First-principles data

formula & symmetry & case & observed & theory & remark & theoretical energy band gap [eV] \\
\hline
WMo2C3 & No. 187 & 9 GPa & - & DFT (PBE) & - & 0.00 \\
W2SiGeO8 & No. 6 & - & - & DFT (PBE) & doubtful: the gap is so narrow that the bands may be crossed or inverted & 0.02 \\
lead titanate & No. 99 & - & - & PBE0 & - & 3.47 \\
Ag3Cu2Cl5 & No. 12 & -1% biaxial strain parallel to (010) & - & PBE+U & - & 1.18 \\
LaOBiS2 & P4/nmm & -0.75% uniaxial strain along [110] & unstrained LaOBiS2 (layered BiS2-type, P4/nmm): band gap 1.1 eV (ceramic, 300 K, ultraviolet photoemission) & PBE+D3(BJ) & - & 0.88 \\
Zr2CN & C2/m & -2.4% uniaxial strain along [010] & - & DFT-LDA & - & 0.00 \\
ordered AlP0.5As0.5 & No. 160 & +3.6% biaxial strain parallel to (0001) & - & DFT (PBE) & - & 1.30 \\
anatase titanium dioxide & No. 141 & - & band gap 3.2 eV (anatase) & WC & - & 2.02 \\
Sc3GaSi & No. 221 & - & - & PBE+rVV10L & - & 0.00 \\
Zr3Si3N8 & No. 146 & - & - & HSE06@PBE & - & 3.79 \\
NbMo5 & Cmmm & +2% biaxial strain in the (001) plane, other dimensions held & - & DFT (PBEsol) & - & 0.00 \\
Mg2SnSiN4 & No. 5 & 12 GPa & - & HSE06@PBE & - & 3.86 \\
cubic cadmium selenide & No. 216 & - & band gap 1.7 eV (zincblende, 300 K) & B3PW91 & - & 1.67 \\
MnZnSe2 & No. 12 & -2% biaxial strain parallel to (001) & - & DFT (PBEsol) & - & 0.00 \\
BaSrHfTiO6 & No. 47 & - & - & DFT (PBEsol) & - & 2.33 \\
double perovskite Ba2ZnOsO6 & - & 3 GPa & - & HSE03 & - & 0.00 \\